According to DFT-HSE06, NaBiTe2 [R-3m] has a calculated Eg (direct) of 1.87 eV.
At the DFT-HSE06 level, RbTiF5 [I4/mmm] shows a calculated Eg of 6.1 eV.
According to DFT-r2SCAN, BaFe2OS2 [Pmmn] has a maximum local moment m_max of 2.89 μB, a saturation magnetisation μ_0M_s of 0.00 T and an energetic preference for ferromagnetism over the lowest-lying alternative ordering of -91 meV per magnetic atom. In experiments on BaFe2OS2 (Pmmn), the ordered moment is 3.17 μB (for Fe, 1.8 K, neutron powder diffraction).
At the r2SCAN+rVV10 level, Ag2ReI2Cl4 [P21/c] shows a net magnetic moment μ of 0.0 μB/atom.
According to r2SCAN+rVV10, norsethite barium magnesium carbonate [R-3c] has a formation enthalpy of -2.4 eV/atom. As measured, it has a formation enthalpy of -2351 kJ/mol (298.15 K, temperature dependence of the solubility product).
At the DFT-PBE level, Ti2SiO6 [I4/mmm] shows a formation enthalpy of -2.3 eV/atom.
According to r2SCAN+rVV10, SrCaSi [Pnma] has a formation enthalpy of -0.6 eV/atom.
According to r2SCAN+U, KNiZrF7 [Cmcm] has an average volume per atom of 14 Å^3/atom.
According to r2SCANh, Rb3Rh [Fm-3m] has a calculated Eg of 0.6 eV.
According to RPBE against the same mixture, PdAl [P2_13] (compare: mixture) has a RPBE reaction energy for formation from the competing phases of -90 meV per atom.
At the DFT-r2SCAN level, BeHF [P-4] shows a formation enthalpy of -1.8 eV/atom.
At the DFT-r2SCAN level, ThCr2B6 [Immm] shows a net magnetic moment μ of 0.0 μB/atom.
According to DFT-PBE, ordered Hg0.5Zn0.5Te [Pmc2_1] has a calculated Eg of 0.0 eV.
At the r2SCAN+U level, CoU6O14 [R3] shows a formation enthalpy of -3.5 eV/atom.
According to DFT (LDA), sodium yttrium sulfide [R-3m] (compare: mixture) has a calculated Eg (LDA) of 2.00 eV. As measured, NaYS2 (R-3m) has a band gap of 4.01 eV (doped, band edge in photoluminescence excitation).
According to r2SCAN+rVV10, RbMnCl2F [R3m] has a formation enthalpy of -2.3 eV/atom.
At the a fit to the RPA's screening (on r2SCAN's bands) level, α-gallium germanium telluride shows a range-separation parameter of the model dielectric function of 1.16 Å⁻¹.
At the DFT-HSE06 level, MnPdF4 [Cmmm] shows a calculated Eg of 2.5 eV.
At the r2SCAN+U level, TiTcO4 [P2_1/c] shows a formation enthalpy of -2.5 eV/atom.
At the DFT-HSE06 level, Ba2LuInSe5 [Cmc21] shows a calculated Eg of 2.1 eV.
At the DFT-r2SCAN level, Ta4W2C3N3 [R-3m] shows an average volume per atom of 11 Å^3/atom.
According to DFT-r2SCAN, Sr2Mg2Mn2Ge3 [I4mm] has a maximum local moment m_max of 4.06 μB, a saturation magnetisation μ_0M_s of 0.00 T and an energetic preference for ferromagnetism over the lowest-lying alternative ordering of -259.7 meV per magnetic atom.
At the DFT-r2SCAN level, LiMnCl3 [P1] shows an average volume per atom of 21 Å^3/atom.
According to DFT-r2SCAN, Li2AgAsSe4 [I-42m] has a crystal density of 4.40 g/cm3, a ΔE vs. competing phases of 20 meV per atom and a cohesive energy (E_coh) of 2.97 eV/atom.
According to DFT-r2SCAN, ZrTiAsO [P4/nmm] has a crystal density of 6.42 g/cm3, a ΔE vs. competing phases of 161 meV per atom, a cohesive energy (E_coh) of 5.94 eV/atom and a total DOS at the Fermi energy of 0.29 per eV per atom.
According to r2SCAN+rVV10, LaMoF7 [Pmmn] has a net magnetic moment μ of 0.0 μB/atom.
According to PBE+U, CrRuO4 [P2/c] has a formation enthalpy of -1.7 eV/atom.
At the DFT-PBE level, C15 TaCo2 (ISPIN = 1) shows an average volume per atom of 13 Å^3/atom. In experiments on TaCo2 (Fd-3m), the volume is 12.59 Å³/atom (diffraction).
At the DFT-r2SCAN level, PmRe4Si2 [Cmmm] (remark: 4f moments left out) shows a net magnetic moment μ of 0.0 μB/atom.
According to r2SCAN+D4, bismuth bromide [P6_3/mmc] has a crystal density of 4.70 g/cm3 and a ΔE vs. competing phases of 96 meV per atom. In experiments on BiBr3 (P21/c), the density is 5720 kg/m³ (298 K).
At the r2SCAN+rVV10 level, SbAsTeS [P21/m] shows a calculated difference between the minimum direct gap and the fundamental band gap of the freestanding monolayer of 0.02 eV, a single-layer E_vac − E_VBM (E_vac − EF for a metal) of 4.96 eV, a ΔE_vac across an isolated layer of 0.00 eV, a calculated bandgap difference ΔEg (isolated layer minus bulk crystal) of 0.45 eV and a net magnetic moment per unit area of a freestanding monolayer of 0 μB per nm².
At the DFT-PBE level, CdCrCl4 [I4_1md] shows a formation enthalpy of -1.0 eV/atom.